Simulation summary

Formula; Space group; System; experimental value; Method; Cell volume per atom [A^3/atom]
Tl2MoNaF6; Fm-3m; -1% biaxial strain in the (111) plane; unstrained Tl2MoNaF6 (Fm-3m): volume 16.17 Å³/atom (diffraction); r2SCAN+rVV10; 15.4